an InZnScO₄(11-20) slab (R3m) (8.6 Å slab) was studied in DFT-LDA, where its theoretical lowest direct bandgap equals 1.621 eV.
berndtite (SnS₂) (P-3m1) was studied in PBE0@PBE, where its theoretical lowest direct bandgap equals 3.280 eV. When SnS2 (P-3m1) is measured, the smallest direct gap is 2.88 eV (CdI2 type (C6), direct transition, optical absorption).
Within DFT (PBE), ZrSiO₄ (I4₁/amd) is found to have a theoretical lowest direct bandgap of 4.806 eV.
an AlInPSb(11-20) slab (R3m) (8.4 Å slab) was studied in r2SCAN meta-GGA, where its theoretical lowest direct bandgap equals 1.309 eV.
a fergusonite NbYO₄(010) slab (C2/c) (11.1 Å slab) was studied in DFT (PBE), where its theoretical lowest direct bandgap equals 3.500 eV. Experiment gives bulk NbYO4 (monoclinic fergusonite, C2/c) a band gap of 4.56 eV (powder, 300 K, diffuse reflectance).
Within r²SCAN+D4, a chalcopyrite GaAgS₂(110) slab (I-42d) (4.1 Å slab) is found to have a theoretical lowest direct bandgap of 3.063 eV. As measured, bulk GaAgS2 (I-42d) has a band gap of 2.73 eV (direct).
Within HSE06@PBE, Zn₄S₃Se (Cm) is found to have a theoretical lowest direct bandgap of 2.731 eV.
a RbC₂N₃(010) slab (Pbcm) (9.8 Å slab) was studied in HSE06@PBE, where its theoretical lowest direct bandgap equals 5.571 eV.
Within HSE06@PBE, a SnGeSiN₄(010) slab (P2₁/m) (6.2 Å slab) is found to have a theoretical lowest direct bandgap of 1.806 eV.
ScSbSe₂Te (R3m) was studied in DFT-LDA, where its theoretical lowest direct bandgap equals 0.597 eV.
Within r²SCAN+rVV10, a zinc-blende ZnS(110) slab (F-43m) (9.5 Å slab) is found to have a theoretical lowest direct bandgap of 2.896 eV. When bulk ZnS (β, F-43m) is measured, the band gap is 3.54 eV (300 K).
The (110) face of stishovite (SiO₂) (5.9 Å slab) was studied in HSE06@PBE, where its theoretical lowest direct bandgap equals 6.248 eV. Experimentally, bulk SiO2 (P42/mnm) has an optical gap of 8.75 eV (single crystal, 290 K, optical absorption threshold).
Within DFT (PBE), the (010) surface of MgCdZn2O4 (Cm) (5.1 Å film) is found to have a theoretical lowest direct bandgap of 1.499 eV.
Within PBE0@PBE, Ta2O5 (Cmmm) is found to have a theoretical lowest direct bandgap of 5.240 eV. In the lab, Ta2O5 (Amm2) shows a band gap of 4.0 eV (powder, diffuse reflectance).
orthorhombic Ag2SO4 (Fddd) was studied in HSE06@PBE, where its theoretical lowest direct bandgap equals 3.092 eV.
Within HSE06@PBE, a wolframite-type WMgO₄(001) slab (P2/c) (7.4 Å slab) is found to have a theoretical lowest direct bandgap of 4.720 eV. Measurements on bulk WMgO4 (wolframite, P2/c) find a band gap of 4.06 eV (direct, optical absorption).
Within PBE+D3, corundum-type In₂O₃ (R-3c) is found to have a theoretical lowest direct bandgap of 0.988 eV. When In2O3 (Ia-3) is measured, the band gap is 2.6 eV.
a TiO₂(10-11) slab (P3₂21) (3.9 Å slab) was studied in HSE06 hybrid DFT, where its theoretical lowest direct bandgap equals 4.266 eV. As measured, bulk TiO2 (anatase, I41/amd) has a smallest direct gap of 3.5 eV.
The (11-20) surface of CdZnTe2 (P3m1) (9.0 Å film) was studied in DFT (PBE), where its theoretical lowest direct bandgap equals 1.739 eV.
Zn₃S₂Se (Imm2) was studied in PBEsol+D3(BJ), where its theoretical lowest direct bandgap equals 1.622 eV.
Within r2SCAN meta-GGA, HfTiO4 (C2/m) is found to have a theoretical lowest direct bandgap of 3.877 eV.
a SrCl₂(010) slab (Pnnm) (6.6 Å slab) was studied in HSE06@PBE, where its theoretical lowest direct bandgap equals 6.484 eV. Experiment gives bulk SrCl2 (Fm-3m) a band gap of 7.5 eV.
an AlInCu₂O₄(11-20) slab (P-3m1) (7.8 Å slab) was studied in HSEsol, where its theoretical lowest direct bandgap equals 1.512 eV.
Within rSCAN, TaNO (C2/m) is found to have a theoretical lowest direct bandgap of 2.827 eV. Measurements on TaNO (C2/m) find a smallest direct gap of 2.59 eV (powder, optical).
Within HSEsol, a nanosheet of epsilon-InSe (P-6m2) (layer count 2) is found to have a theoretical lowest direct bandgap of 1.788 eV. Experimentally, InSe (P-6m2) has an optical gap of 1.9 eV (film, 2 layers, 300 K, photoluminescence).
Within DFT-LDA, zinc-blende CdTe (F-43m) is found to have a theoretical lowest direct bandgap of 0.582 eV. Experimentally, it has a band gap of 1.44 eV.
Within DFT-LDA, B₃AlN₄ (P3m1) is found to have a theoretical lowest direct bandgap of 4.913 eV.
WMo2S3Se3 (Cm) was studied in HSEsol, where its theoretical lowest direct bandgap equals 1.931 eV.
a Ge₂Si(001) slab (C2/c) (6.5 Å film with H-terminated surfaces) was studied in HSE06@PBE, where its theoretical lowest direct bandgap equals 1.821 eV.
The (110) surface of zinc-blende GaP (F-43m) (11.5 Å film) was studied in HSE06@PBE, where its theoretical lowest direct bandgap equals 2.474 eV. Measurements on bulk GaP (zincblende, F-43m) find a smallest direct gap of 2.78 eV (300 K).
Within PBE+rVV10L, a nanosheet of 3R-ZrCl₂ (R3m) (layer count 5) is found to have a theoretical lowest direct bandgap of 1.448 eV.
Within DFT (PBE), AlGaO₃ (R3c) is found to have a theoretical lowest direct bandgap of 3.995 eV. Experimentally, AlGaO3 (alloy, R-3c) has a band gap of 6.45 eV (film, XPS energy-loss onset).